DFT (PBEsol) run on CeRu2Si2 (I4/mmm), -0.5% (001) biaxial strain finished: strain energy per atom = 0.988 meV atom⁻¹, half-trace of the in-plane stress tensor (compression negative) = -1.675 GPa
PW91 run on LaB2 (I4/mmm) (remark: without LO-TO splitting) finished: top zone-centre optical mode = 1093 cm^-1
optB88-vdW run on GeBi2Sb2Te7 (P3m1), -1.6% (0001) biaxial strain finished: electron effective mass m* = 0.13 m₀
PET-MAD-S 1.6 (machine-learned potential) run on Sn3Ge2Si (Cm) finished: Debye temperature from elastic constants = 250.3 K
DFT (PBE) run on NaAsSe2 (R-3m) (remark: doubtful) finished: reciprocal of the direction-averaged inverse hole effective mass = 0.909 m₀
SevenNet-l3i5 (machine-learned potential) run on Cu2CdTiSe4 (I-42m) finished: E_f = -0.56 eV atom⁻¹
PBE+U run on Ba2CaNi3O6 (Fmmm) finished: largest local spin magnetic moment μ_spin = 1.690 Bohr magnetons
DFT (PBE) run on TaNb3As2P2 (Cm), -2.4% uniaxial strain along [010] finished: cell volume per atom = 16.7 Å3/atom
r2SCAN meta-GGA run on NaLaTi2O6 (P4/mmm) finished: lattice parameter along the a axis = 3.866 Å, lattice constant c = 7.826 Å, crystal density = 5.019 g cm⁻³, average nearest-neighbor distance ⟨d_NN⟩ = 2.084 Å
PBE+D3(BJ) run on ZrPCl (P3m1), (0001) in-plane biaxial strain of +2.4%, no out-of-plane cell relaxation finished: average nearest-neighbor distance ⟨d_NN⟩ = 2.591 Å, shortest Cl nearest-neighbour distance = 2.737 Å, longest Cl–neighbour distance in the first coordination sphere = 2.737 Å
DFT (PBEsol) run on PdNi2 (P-3m1) finished: single-crystal elastic constant C13 = 133.9 GPa, single-crystal elastic constant C33 = 368.4 GPa, single-crystal elastic constant C44 = 82.08 GPa, intraband plasma frequency ω_p (isotropic average) = 6.463 eV, intraband plasma energy for polarisation parallel to the basal plane = 6.640 eV, Drude plasma energy ħω_p along the c axis = 6.093 eV
MACE-MPA-0 (machine-learned potential) run on CSi9 (R3m) finished: bulk modulus = 88 GPa
DFT (PBE) run on Rb2PtS2 (Immm), uniaxial [100] strain of -3.6%, laterally clamped finished: reciprocal of the direction-averaged inverse hole effective mass = 1.343 m₀, strain energy per atom = 13.44 meV atom⁻¹, uniaxial stress (tension positive) = -4.393 GPa
PET-OMat-S (machine-learned potential) run on PdNiZn2 (P4/mmm), uniaxial strain ε = +1.6% along [110] finished: cell volume per atom = 13.3 Å3/atom
optB88-vdW run on Mo3ReS8 (Pmm2) finished: E_f = -0.97 eV atom⁻¹
DFT-LDA run on layered LiCrO2 (remark: not the ground state) finished: largest local spin magnetic moment μ_spin = 2.384 Bohr magnetons [experiment: ordered moment 2.68 μB (for Cr, neutron diffraction)]